tetragonal Au1 F1 Pb1 Te1 (P4/nmm, tetragonal)
functional: BEEF-vdW
formation energy per atom: -1.0 eV per atom

tetragonal Co9 Ni1 Ta2 (P4/mmm, tetragonal)
functional: r2SCAN meta-GGA
formation energy per atom: 0.0 eV per atom

trigonal N6 S2 Te1 Zr6 (P-31m, trigonal)
functional: mBEEF
formation energy per atom: -1.8 eV per atom

HfFeBC (P4/nmm)
functional: MACE-MPA-0 (machine-learned potential)
remark: not the ground state
formation energy per atom: -0.6 eV per atom

tetragonal Al1 Ni1 Ru2 (P4/mmm, tetragonal)
functional: PET-OMat-S (machine-learned potential)
formation energy per atom: -0.2 eV per atom

orthorhombic Cd2 Pb1 S4 Sn1 (Pmmm, orthorhombic)
functional: r2SCAN meta-GGA
formation energy per atom: -0.6 eV per atom

rhombohedral Cu2 In2 Sb1 Sn1 (R3m, rhombohedral)
functional: MS-B86bl
formation energy per atom: 0.0 eV per atom

monoclinic Ca1 O2 Ta1 (C2/m, monoclinic)
functional: DFT (PBEsol)
formation energy per atom: -2.2 eV per atom

trigonal Ag8 Bi3 Cu1 (P3m1, trigonal)
functional: DFT (PBEsol)
formation energy per atom: 0.2 eV per atom

CrZnO2 (R-3m)
functional: RPA@r²SCAN
formation energy per atom: -1.6 eV per atom

monoclinic Fe5 Ga1 (C2/m, monoclinic), ferromagnetic
functional: r²SCAN+rVV10
remark: doubtful: it includes the strain energy of another functional's geometry
formation energy per atom: -0.1 eV per atom

PdO2F5 (P1)
functional: DFT-LDA
remark: doubtful: it includes the strain energy of another functional's geometry
formation energy per atom: -1.0 eV per atom

tetragonal Co4 W1 (I4/m, tetragonal)
functional: HSE06 hybrid DFT
remark: doubtful: it includes the strain energy of another functional's geometry
formation energy per atom: 0.2 eV per atom

trigonal F6 Mg1 Pt1 (P-31c, trigonal)
functional: SevenNet-0 (machine-learned potential)
formation energy per atom: -2.1 eV per atom

cubic Nb1 S3 Sr1 (Pm-3m, cubic)
functional: HSE06 hybrid DFT
formation energy per atom: -1.4 eV per atom

orthorhombic Ga1 Hf3 N2 (Immm, orthorhombic)
functional: DFT-LDA
remark: doubtful: it includes the strain energy of another functional's geometry
formation energy per atom: -1.2 eV per atom

rhombohedral Ca1 Ge1 O8 S2 (R-3m, rhombohedral)
functional: MACE-MPA-0 (machine-learned potential)
formation energy per atom: -1.8 eV per atom

monoclinic Li2 S6 Sc2 Si1 (Cc, monoclinic)
functional: DFT (PBEsol)
formation energy per atom: -1.4 eV per atom

TaNbAs2 (P3m1)
functional: AM05
remark: doubtful: it includes the strain energy of another functional's geometry
formation energy per atom: 0.1 eV per atom

LaFeO3 (P4mm)
functional: rev-vdW-DF2
formation energy per atom: -2.6 eV per atom
lab value: LaFeO3 (Pnma): formation enthalpy = -1351 kJ/mol (compiled experimental thermochemistry)

tetragonal Al1 Cu3 Ru1 (I4mm, tetragonal)
functional: SevenNet-l3i5 (machine-learned potential)
formation energy per atom: 0.1 eV per atom

cubic Ga7 Ti1 (Fm-3m, cubic)
functional: OFR2
formation energy per atom: 0.0 eV per atom

tetragonal Co2 Pt1 Si2 Ti1 (P-4m2, tetragonal)
functional: OFR2
formation energy per atom: -0.3 eV per atom

rhombohedral B2 Ga5 In1 Sb8 (R3m, rhombohedral)
functional: DFT (PBEsol)
formation energy per atom: 0.1 eV per atom